Computed values

tetragonal Ga2AlBN4 in P-42m, substitutional Ge on the B site, 1/4 substitution
functional: r2SCAN
unit-cell edge length a: 4.305 angstrom
unit-cell edge length c: 4.320 angstrom
average nearest-neighbor distance at the 4-coordinate dopant site: 1.912 angstrom
volume change per atom: 4.423 %

LaCN2F in Cmcm
functional: r2SCAN
unit-cell edge length a: 3.876 angstrom
b-axis length: 8.736 angstrom
unit-cell edge length c: 7.840 angstrom
calculated density: 4.952 g/cc
mean NN distance: 1.765 angstrom
minimum interatomic distance: 1.221 angstrom

monoclinic Mg2ZnO3 in C2/c
functional: PBEsol
unit-cell edge length a: 5.184 angstrom
b-axis length: 8.968 angstrom
unit-cell edge length c: 5.191 angstrom
calculated density: 4.734 g/cc
mean NN distance: 2.100 angstrom
cell angle beta (conventional cell): 109.6 deg

fluorite-type PtSn2 in Fm-3m, Ir substituting for Pt, 1 in 8
functional: r2SCAN
unit-cell edge length a: 6.457 angstrom
average nearest-neighbor distance at the 8-coordinate dopant site: 2.764 angstrom
volume change per atom: -1.087 %

triclinic Mg2Zn2SeTe3 in P1, substitutional Cu on the Mg site (next to 1 Se and 3 Te), 1/12 substitution
functional: r2SCAN
unit-cell edge length a: 4.331 angstrom
b-axis length: 7.476 angstrom
unit-cell edge length c: 7.602 angstrom
average nearest-neighbor distance at the 4-coordinate dopant site: 2.555 angstrom
volume change per atom: -1.200 %

orthorhombic Ca2PtO4 in Cmmm, substitutional N on the O site (4-fold site), 1/16 substitution
functional: HSE06
unit-cell edge length a: 6.798 angstrom
b-axis length: 9.235 angstrom
unit-cell edge length c: 3.212 angstrom
average nearest-neighbor distance at the 2-coordinate dopant site: 1.978 angstrom
volume change per atom: 0.301 %

GdNiO3 in R-3c, N substituting for O, 16.7% N
functional: PBEsol
unit-cell edge length a: 5.393 angstrom
unit-cell edge length c: 12.39 angstrom
average nearest-neighbor distance at the 2-coordinate dopant site: 1.834 angstrom
volume change per atom: -0.018 %

monoclinic ordered Sn0.75Ge0.25Se in Pm
functional: r²SCAN+rVV10
unit-cell edge length a: 4.590 angstrom
b-axis length: 4.036 angstrom
unit-cell edge length c: 11.35 angstrom

tetragonal W2B in I4/mcm, substitutional Mn on the W site, 6.25% Mn doping
functional: PBEsol
unit-cell edge length a: 5.518 angstrom
unit-cell edge length c: 4.715 angstrom
average nearest-neighbor distance at the 15-coordinate dopant site: 2.710 angstrom
volume change per atom: -1.409 %

hexagonal Ru5Rh in P-6m2
functional: r2SCAN
unit-cell edge length a: 2.703 angstrom
unit-cell edge length c: 12.83 angstrom
calculated density: 12.45 g/cc
mean NN distance: 2.630 angstrom
minimum interatomic distance: 2.614 angstrom

orthorhombic Zr5FePt2 in Pbam
functional: r2SCAN
unit-cell edge length a: 7.276 angstrom
b-axis length: 10.23 angstrom
unit-cell edge length c: 4.252 angstrom
calculated density: 9.466 g/cc
mean NN distance: 2.547 angstrom
minimum interatomic distance: 2.295 angstrom

TiWP2 in P-3m1
functional: r2SCAN
unit-cell edge length a: 3.235 angstrom
unit-cell edge length c: 6.499 angstrom

Pt2Sn3 in P63/mmc, Cd substituting for Sn (10-fold site), 16.7% Cd
functional: r2SCAN
unit-cell edge length a: 4.310 angstrom
unit-cell edge length c: 13.29 angstrom
average nearest-neighbor distance at the 10-coordinate dopant site: 3.033 angstrom
volume change per atom: -1.043 %

rhombohedral Lu3Pd4 in R-3
functional: r2SCAN
unit-cell edge length a: 12.87 angstrom
unit-cell edge length c: 5.649 angstrom

In3Ga3Al2P8 in Pm
functional: r2SCAN
unit-cell edge length a: 6.905 angstrom
b-axis length: 3.977 angstrom
unit-cell edge length c: 13.21 angstrom

LaCuOTe in P4/nmm
functional: r2SCAN
unit-cell edge length a: 4.178 angstrom
unit-cell edge length c: 9.375 angstrom
lab value: a = 4.181, c = 9.342 Å (Rietveld refinement of powder diffraction)

monoclinic CdSnSiO5 in C2/c, substitutional In on the Si site, 1/4 substitution
functional: r2SCAN
unit-cell edge length a: 6.821 angstrom
b-axis length: 8.893 angstrom
unit-cell edge length c: 7.421 angstrom
average nearest-neighbor distance at the 4-coordinate dopant site: 2.019 angstrom
volume change per atom: 3.882 %

orthorhombic Ga3AlAsSb3 in Pmm2, substitutional Mg on the Ga site (next to 4 Sb), 1/12 substitution
functional: r2SCAN
unit-cell edge length a: 4.263 angstrom
b-axis length: 8.548 angstrom
unit-cell edge length c: 6.049 angstrom
average nearest-neighbor distance at the 4-coordinate dopant site: 2.728 angstrom
volume change per atom: 0.881 %

tetragonal Sc2ZrGa2 in P4/mbm, substitutional Si on the Ga site, 1/12 substitution
functional: r2SCAN
unit-cell edge length a: 7.599 angstrom
unit-cell edge length c: 3.452 angstrom
average nearest-neighbor distance at the 11-coordinate dopant site: 2.956 angstrom
volume change per atom: -0.516 %

tetragonal MgHgZn2S4 in I-42m, substitutional Cu on the Hg site, 1/4 substitution
functional: r2SCAN
unit-cell edge length a: 5.488 angstrom
unit-cell edge length c: 11.30 angstrom
average nearest-neighbor distance at the 4-coordinate dopant site: 2.321 angstrom
volume change per atom: -2.317 %

rhombohedral Fe23RuSi4 in R3m
functional: r2SCAN
unit-cell edge length a: 8.076 angstrom
unit-cell edge length c: 17.25 angstrom

tetragonal Cs2PdI2Cl4 in I4/mmm
functional: r2SCAN
unit-cell edge length a: 8.223 angstrom
unit-cell edge length c: 8.920 angstrom
lab value: a = 8.146, c = 8.991 Å

RuIr2Co in I-4m2
functional: r2SCAN
unit-cell edge length a: 3.724 angstrom
unit-cell edge length c: 7.542 angstrom

monoclinic AlSBr in C2/m
functional: r²SCAN+D3(BJ)
unit-cell edge length a: 14.02 angstrom
b-axis length: 3.695 angstrom
unit-cell edge length c: 6.677 angstrom

orthorhombic BaMgF4 in Cmcm
functional: HSE06
unit-cell edge length a: 4.172 angstrom
b-axis length: 14.55 angstrom
unit-cell edge length c: 5.759 angstrom

La2CdZnP2O2 in P-4m2
functional: PBEsol
unit-cell edge length a: 4.068 angstrom
unit-cell edge length c: 8.864 angstrom
calculated density: 6.221 g/cc
mean NN distance: 2.470 angstrom
average nearest-neighbor distance around P (CN = 4): 2.577 angstrom

monoclinic ordered PbS0.5Se0.5 in Pm, substitutional Br on the S site (site 2 of 3), 1/6 substitution
functional: PBEsol
unit-cell edge length a: 6.051 angstrom
b-axis length: 6.032 angstrom
unit-cell edge length c: 9.487 angstrom
average nearest-neighbor distance at the 6-coordinate dopant site: 3.188 angstrom
volume change per atom: 1.788 %

rhombohedral Mn2Co4AlGe in R-3m, substitutional Cu on the Mn site, 1/8 substitution
functional: PBEsol
unit-cell edge length a: 3.984 angstrom
unit-cell edge length c: 19.52 angstrom
average nearest-neighbor distance at the 8-coordinate dopant site: 2.456 angstrom
volume change per atom: -0.208 %

monoclinic HfPt4Ni3 in C2/m, substitutional Co on the Ni site (next to 4 Ni and 8 Pt), 1/12 substitution
functional: r2SCAN
unit-cell edge length a: 5.518 angstrom
b-axis length: 5.518 angstrom
unit-cell edge length c: 7.948 angstrom
average nearest-neighbor distance at the 12-coordinate dopant site: 2.686 angstrom
volume change per atom: 0.212 %

orthorhombic BaCaSn in Pnma
functional: HSE06
unit-cell edge length a: 8.893 angstrom
b-axis length: 5.316 angstrom
unit-cell edge length c: 9.737 angstrom
calculated density: 4.273 g/cc
mean NN distance: 3.380 angstrom
minimum interatomic distance: 3.262 angstrom

δ′-NbN, substitutional F on the N site, 12.5% F doping
functional: r2SCAN
unit-cell edge length a: 2.984 angstrom
unit-cell edge length c: 5.679 angstrom
average nearest-neighbor distance at the 6-coordinate dopant site: 2.321 angstrom
volume change per atom: 2.749 %

monoclinic Y2Se3 in C2/m
functional: r2SCAN
unit-cell edge length a: 7.102 angstrom
b-axis length: 12.29 angstrom
unit-cell edge length c: 7.037 angstrom